Calculated properties

## 2H-SiC (P6_3mc), (0001) in-plane biaxial strain of +1%, no out-of-plane cell relaxation
PBE results
static permittivity: 10.7
expt.: unstrained SiC (6H, P63mc): static permittivity 9.66

## Cs-I, uniaxial [001] strain of -2.4%, laterally clamped
PBEsol results
density of states within about 0.2 eV of the Fermi level: 1.281 states/eV per atom
mean Fermi velocity: 5.269 10⁵ m/s

## Bi2TiWO8 (C2)
PBE results
volume: 13.3 Å³/atom

## monoclinic YLuSi2O7 (C2)
HSE06@PBE results
computed band gap: 6.69 eV

## tetragonal CsGeFI2 (P4/mmm)
r2SCAN results
elastic constant C33: 68.46 GPa
elastic constant C44: 14.74 GPa
Poisson's ratio (Hill average): 0.270
longitudinal speed of sound in a polycrystal: 3.187 km/s
transverse speed of sound in a polycrystal: 1.790 km/s
elastic Debye temperature: 183.7 K

## L10 PdFe
LDA results
computed band gap: 0.00 eV

## Ba2PCl (R-3m), +4.5% uniaxial strain along [1-100], other dimensions held
LDA results
mean distance to the nearest neighbour: 3.181 Å
shortest distance from P to its first shell of neighbours: 3.140 Å
longest distance from P to its first shell of neighbours: 3.187 Å

## monoclinic CeYCo4Si4 (C2/m), biaxially strained by -2% in the (001) plane
rVV10 results
remark: doubtful
density of states within about 0.2 eV of the Fermi level: 0.799 states/eV per atom

## Pt2ZnAg (P4/mmm), -3% biaxial strain in the (001) plane
MACE-MPA-0 (machine-learned potential) results
remark: without LO-TO splitting
top optical phonon: 185 cm-1

## rhombohedral Ag3Cu3Al2 (R-3m), biaxially strained by -3.6% in the (0001) plane
PBEsol results
volume: 13.6 Å³/atom

## orthorhombic ThMnSe3 (Cmcm)
PBEsol results
remark: not the ground state
volume: 22.7 Å³/atom
expt.: volume 23.95 Å³/atom (diffraction)

## GaS, atomically thin sheet, biaxially strained in plane by +1.5%
LDA results
electron affinity: 4.50 eV